Calculated properties

formula	space group	system	functional	theoretical band gap [eV]	experiment
tetragonal TlNbK2Po4	#121	-	HSE06	1.40	-
monoclinic AgAsP2S6	#4	-	HSE06	2.70	-
monoclinic AuLiI4	#14	start: r²SCAN	GW (G0W0@r2SCAN)	1.38	-
InSiTe3	P-31m	-	HSE06	0.95	-
orthorhombic CuRbBr3	#60	-	r2SCAN+rVV10	0.54	-
tetragonal Zn2CaSi2	#139	-	r²SCAN	0.00	-
triclinic Pd2BrCl3	#2	-	HSE06	2.09	-
LiYPb	P63mc	-	r²SCAN	0.00	-
tetragonal Sn4RuLi	#140	-	r²SCAN	0.00	-
cubic PtRb2Cl6	#225	-	HSE06	3.16	-
monoclinic AlGaTe3	#8	-	rev-vdW-DF2	0.21	-
tetragonal CdSiAs2	#115	-	HSE06	0.25	CdSiAs2 (I-42d): band gap 1.6 eV
tetragonal Hg2BaF6	#139	-	HSE06	3.71	-
triclinic Na2B3F11	#1	-	r²SCAN	8.57	-
monoclinic MgBiO2Br	#11	-	r²SCAN	3.83	-
cubic BeMg3Se4	#215	-	HSE06	3.72	-
CaHfPt2Sb2	P-4m2	-	optB86b-vdW	0.44	-
monoclinic AuCsS3	#11	-	PBEsol	1.22	-
Bi2O2S	Amm2	-	HSE06	1.98	-
orthorhombic HgK2Br4	#55	-	HSE06	2.91	-
orthorhombic WO3	#72	-	HSE06	2.43	WO3 (P21/c): band gap 2.6 eV (bulk)
rhombohedral VNiF6	#148	-	r2SCAN+U	1.42	-
cubic Pb2Rb2O3	#199	-	HSE06	2.54	-
RaBa2Po3O9	P-3m1	-	HSE06	0.00	-